{"compound": "NpIr2", "space_group": "Fd-3m, #227", "method": "r2SCAN", "mean atomic volume [Å³ per atom]": 18.1, "measured": "volume = 17.46 Å³/atom (diffraction)"}
{"compound": "Sc5AsS4", "space_group": "Immm, #71", "method": "r2SCAN", "square root of the Fermi-surface average of v_F² [10⁵ m/s]": 6.47, "Drude plasma frequency for E ∥ a [eV]": 5.09, "ω_p,b [eV]": 5.90, "plasma frequency along the c axis [eV]": 4.89}
{"compound": "Ti3InC2", "space_group": "P63/mmc", "method": "r2SCAN", "mean atomic volume [Å³ per atom]": 13.4}
{"compound": "BaZr2O5", "space_group": "Cmcm, #63", "method": "r2SCAN", "theoretical min. direct gap [eV]": 4.39}
{"compound": "GeO", "space_group": "P212121", "method": "HSE06", "theoretical min. direct gap [eV]": 1.67}
{"compound": "(310) Sr3Ag4Ga4 surface", "space_group": "Immm, #71", "method": "r2SCAN", "surface formation energy [J/m^2]": 0.75}
{"compound": "Rb2ZnSnTe4", "space_group": "I-42m, #121", "method": "r2SCAN+rVV10", "ΔH_f [eV/atom]": -0.78}
{"compound": "CaSnO3", "space_group": "Pnma", "method": "AMSET (on r2SCAN's bands)", "electron mobility (μ_e) in the PD [cm²/(V s)]": 70.0, "mobility μ_p of holes in the photodiode material [cm²/(V s)]": 3.2}
{"compound": "CuPt-ordered In0.5Ga0.5P", "space_group": "R3m, #160", "method": "r2SCAN with the gap of HSE06, with independent particles", "highest principal refractive index n_max (1550 nm)": 3.07}
{"compound": "Ta5Mo4Fe", "space_group": "P4/mmm, #123", "method": "r2SCAN", "density ρ [g/cc]": 13.75, "E_hull (compound itself excluded from the hull) [meV per atom]": 19, "energy of cohesion [eV/atom]": 6.86, "density of states at the Fermi level [per eV per atom]": 0.54}
{"compound": "Sc2PdGe", "space_group": "Fm-3m, #225", "method": "r2SCAN", "density ρ [g/cc]": 6.08, "E_hull (compound itself excluded from the hull) [meV per atom]": 82, "density of states at the Fermi level [per eV per atom]": 0.55}
{"compound": "Mn2Sn3O8", "space_group": "C2/m, #12", "method": "r2SCAN+U", "elastic shear modulus [GPa]": 44, "E-modulus [GPa]": 119}
{"compound": "Sc2Se3", "space_group": "Fddd, #70", "method": "r2SCAN+rVV10", "elastic shear modulus [GPa]": 37, "E-modulus [GPa]": 91}
{"compound": "Ba3In2O5F2", "space_group": "I4/mmm, #139", "method": "HSE06", "theoretical band gap [eV]": 3.21}
{"compound": "CdGeO3 ilmenite", "space_group": "R-3, #148", "method": "r2SCAN with independent particles and HSE06's gap, at 589 nm", "optical birefringence at λ = 589 nm (provided ħω is below the direct bandgap)": 0.022, "refractive index at 589 nm (for photon energies below the direct gap)": 2.01}
{"compound": "Ca4Bi2O9", "space_group": "P-3c1, #165", "system": "temperature: 300", "method": "Boltzmann equation in the hybrid HSE06", "average κ_L at 300 K (HSE06, BTE) [W m-1 K-1]": 5.46, "smallest principal value of the HSE06 BTE lattice thermal conductivity tensor at 300 K [W m-1 K-1]": 5.02, "lattice thermal conductivity anisotropy ratio κ_max/κ_min at 300 K (BTE, HSE06)": 1.13, "HSE06 mean relative line width of the phonon modes at 300 K from the Peierls-Boltzmann equation [%]": 1.94, "fractional contribution of the wave-like channel to κ_ph at T = 300 K (BTE, HSE06 force constants) [%]": 7.40}
{"compound": "HfZr2Ir3", "space_group": "Immm, #71", "method": "r2SCAN", "mean atomic volume [Å³ per atom]": 18.1}
{"compound": "delafossite CuGaO2", "space_group": "R-3m", "method": "r2SCAN", "elastic shear modulus [GPa]": 66, "E-modulus [GPa]": 177}
{"compound": "Ga5As3Te3", "space_group": "Cm", "method": "rev-vdW-DF2", "density ρ [g/cc]": 5.37, "E_hull (compound itself excluded from the hull) [meV per atom]": 17}
{"compound": "Rb2HgAsBr6", "space_group": "Fm-3m, #225", "method": "r2SCAN+rVV10, from the Fermi surface", "mean intraband plasma frequency [eV]": 2.80}
{"compound": "Ca2V3O8", "space_group": "C2/m, #12", "method": "HSE06", "theoretical band gap [eV]": 2.45}
{"compound": "NdBiO3", "space_group": "R3c, #161", "method": "r2SCAN", "r2SCAN-BTE phonon thermal conductivity at 300 K, maximised over all directions [W m-1 K-1]": 3.34}
{"compound": "ZrTi2SnN", "space_group": "Cmcm", "method": "r2SCAN", "electrical resistivity of a square nanowire 8 nm wide at 300 K (r2SCAN) [uOhm cm]": 30.5}
{"compound": "Nb4CoP", "space_group": "P4/mcc, #124", "method": "linear response in r2SCAN", "λ": 0.56}